Relaxed structures from a DFT study of Ti on Si's site in Si2ON2 (Cmc21)

They can include metastable forms and reference structures, such as a clean host or a free molecule. Learned potentials proposed many of the starting structures, and made any amorphous part.

A periodic cell (N32O16Si31Ti, charge -2), relaxed in DD-RSH-CAM with forces of up to 0.26 eV/Å left:
80
Lattice="8.8846 -5.5009 0 -8.8846 -5.5009 0 0 -5.5009 -9.712" pbc="T T T"
Si -2.883 -12.975 -9.702
Si 2.914 -12.954 -9.705
Si -1.576 -10.208 -9.698
Si 1.595 -10.214 -9.707
Si -2.831 -7.409 -9.701
Si 2.842 -7.432 -9.698
O 4.483 -12.613 -9.589
O -4.452 -12.673 -9.524
O 0.007 -9.958 -9.511
N 2.494 -8.973 -8.954
N -2.552 -14.465 -8.923
N 2.588 -14.363 -8.88
N -1.993 -11.701 -8.939
N 2.007 -11.691 -8.945
N 6.893 -11.663 -8.93
N -2.452 -8.938 -8.938
N 1.941 -6.272 -8.923
Si -1.559 -11.854 -7.287
Si 1.604 -11.86 -7.289
Si -5.962 -9.08 -7.279
Si -2.83 -9.083 -7.269
Si 2.858 -9.09 -7.284
Si 5.996 -9.098 -7.275
Si -1.557 -6.316 -7.304
Si 1.579 -6.348 -7.308
O 0.019 -12.125 -7.095
O -4.389 -9.363 -6.995
O 4.426 -9.348 -7.011
O 0.003 -6.587 -6.998
N -2.445 -13.103 -6.508
N 2.49 -13.099 -6.496
N -6.87 -10.351 -6.524
N -1.94 -10.354 -6.513
N 1.979 -10.357 -6.524
N 6.889 -10.346 -6.499
N -2.425 -7.594 -6.505
N 2.456 -7.607 -6.508
Si 1.605 -10.22 -4.852
Si -6.005 -7.475 -4.852
Si -2.844 -7.464 -4.85
Si 2.884 -7.464 -4.866
Si -1.565 -4.71 -4.853
Si 1.598 -4.722 -4.871
Si -1.549 -10.21 -4.845
Si 6.042 -7.455 -4.847
O 4.465 -7.184 -4.661
O 0.017 -4.462 -4.663
O 0.026 -9.945 -4.647
O -4.424 -7.218 -4.639
N -1.965 -11.698 -4.083
N 1.975 -11.739 -4.131
N -6.417 -8.967 -4.09
N -2.435 -8.952 -4.079
N 2.507 -8.955 -4.12
N 6.458 -8.944 -4.079
N -1.983 -6.194 -4.078
N 2.003 -6.207 -4.089
Si -7.283 -6.342 -2.45
Si -2.855 -9.115 -2.41
Si 2.877 -9.113 -2.438
Si -1.578 -6.354 -2.415
Si 1.593 -6.359 -2.424
Si 7.323 -6.334 -2.405
Si -2.84 -3.585 -2.416
Si 2.867 -3.597 -2.425
O 0.015 -12.12 -2.251
O -4.441 -9.367 -2.256
O 0.006 -6.579 -2.259
O 4.472 -9.324 -2.245
N 2.007 -10.373 -1.815
N -6.424 -7.62 -1.665
N -2.491 -7.595 -1.667
N 2.48 -7.606 -1.666
N 1.988 -4.86 -1.661
N -2.024 -10.385 -1.647
N 6.478 -7.619 -1.645
N -1.979 -4.859 -1.647
O -0.253 -8.957 -0.362
Si -1.418 -10.059 0.001
Ti 1.203 -10.018 -0.016
